Simulation summary

According to HSE, TaPt (Pmma) has a mean atomic volume of 16.1 Å³ per atom.
At the vdW-DF-cx level, MgGa$_2$ (R32) shows a mean atomic volume of 18.6 Å³ per atom. Experimentally, MgGa2 (P63/mmc) has a volume of 19.01 Å³/atom (diffraction).